With HISS, we obtain for TaNi5 (Cmmm, orthorhombic) an atomic volume of 11.3 Å3/atom. Calculations on Lu2SnN (R-3m, rhombohedral) with DFT-PBEsol (remark: without LO-TO splitting) yield a highest optical phonon frequency at Γ of 439 cm-1. With SevenNet-l3i5 (machine-learned potential), we obtain for LaPdAg2 (R3m, rhombohedral) (on the lattice of LaPdCu2) (remark: without LO-TO splitting) a highest optical phonon frequency at Γ of 226 cm-1. With PET-MAD-S 1.6 (machine-learned potential), we obtain for zinc-blende MgSe (F-43m, cubic) (+2.25% biaxial strain in the (111) plane, other dimensions held) a lowest optical phonon frequency at Γ (imaginary shown as negative) of 255.9 cm-1. With DFT-HSE06, we obtain for K3Sc3TeSe5 (Cm, monoclinic) an isotropic aggregate V_P of 4.369 km/s, an aggregate shear-wave velocity V_S of 2.563 km/s and a Debye temperature Θ_D from the average sound velocity of 281.2 K. With DFT-PBEsol, we obtain for WMoAl2 (Pm, monoclinic) an atomic volume of 15.0 Å3/atom. With DFT-PBEsol, we obtain for B2 CoFe (Pm-3m) (-2.4% biaxial strain in the (110) plane) an atomic volume of 10.7 Å3/atom. As measured, unstrained CoFe (Pm-3m) has a volume of 11.66 Å³/atom (diffraction). Calculations on CaGe4O9 (C2, monoclinic) (-0.5% biaxial strain in the (010) plane) with DFT-r2SCAN (remark: without LO-TO splitting) yield a highest optical phonon frequency at Γ of 910 cm-1. With mBEEF, we obtain for Nb4TaC2N3 (P-6m2, hexagonal) an E_f of -0.81 eV per atom. With DFT-PBEsol, we obtain for PdSn (Pnma) a lowest optical phonon frequency at Γ (imaginary shown as negative) of 67.08 cm-1. With DFT-r2SCAN, we obtain for cubic SrRuO3 (Pm-3m, cubic) a magnetic moment of 0.41 μB/atom. In the lab, SrRuO3 (GdFeO3-type orthorhombic perovskite, Pnma) shows a saturation moment per atom of 0.32 μB (approximate). With PBEsol+SOC, we obtain for Zr2FeRh (P4/mmm, tetragonal) a DOS within ~0.2 eV of E_F of 0.680 states/eV per atom, a largest local spin magnetic moment μ_spin of 1.172 μ_B and a maximum on-site orbital magnetic moment (absolute value) of 0.028 μ_B. With DFT-HSE06, we obtain for LaAl2Ge2 (P-3m1, trigonal) a DOS within ~0.2 eV of E_F of 0.314 states/eV per atom. Calculations on Cs2PdS2 (Immm) with DFT-r2SCAN (remark: doubtful) yield a conduction-band effective mass of 1.43 m_0. With DFT-HSE06, we obtain for HfNi2Si2 (I4/mmm, tetragonal) (+1% uniaxial strain along [001]) a DOS within ~0.2 eV of E_F of 0.345 states/eV per atom, a strain energy per atom of 0.775 meV per atom and a uniaxial normal stress (compression negative) of 1.585 GPa. With DFT (LDA), we obtain for LiLuPtSn (F-43m) a calculated lowest direct bandgap of 1.489 eV. Calculations on IrGe (Pnma, orthorhombic) with DFT-r2SCAN yield an E_f of -0.33 eV per atom. In experiments on it, the formation enthalpy is -66.21 kJ/mol (direct synthesis calorimetry). Calculations on Sr2VWO6 (Fm-3m) with HISS (remark: not the ground state; doubtful: the cell isn't fully relaxed) yield an atomic volume of 12.2 Å3/atom. With DFT (LDA), we obtain for bcc SF6 (Im-3m, cubic) (remark: without LO-TO splitting) a highest optical phonon frequency at Γ of 879 cm-1. Calculations on SiGe (P21, monoclinic) with DFT (LDA) yield an atomic volume of 18.6 Å3/atom. Calculations on Mg3SnTe4 (P4/mmm, tetragonal) with DFT-PBEsol yield an elastic stiffness coefficient c44 of 22.69 GPa, a Poisson's ratio (Voigt–Reuss–Hill average) of 0.249, an isotropic aggregate V_P of 4.072 km/s, an aggregate shear-wave velocity V_S of 2.356 km/s and a Debye temperature Θ_D from the average sound velocity of 258.6 K. With DFT-PBEsol, we obtain for In4As2NP (Cm, monoclinic) (at 2 GPa) an atomic volume of 23.2 Å3/atom. With DFT-HSE06, we obtain for K2NiF4-type Ca2SiO4 (+2.4% uniaxial strain along [110]) a calculated E_g of 6.17 eV. With DFT-PBEsol, we obtain for MgZrN2 (R-3m) an elastic stiffness coefficient c44 of 98.58 GPa, a highest Γ-point phonon frequency of the simulation cell of 627.0 cm-1, a Poisson's ratio (Voigt–Reuss–Hill average) of 0.217, an isotropic aggregate V_P of 8.311 km/s, an aggregate shear-wave velocity V_S of 4.996 km/s and a Debye temperature Θ_D from the average sound velocity of 732.9 K.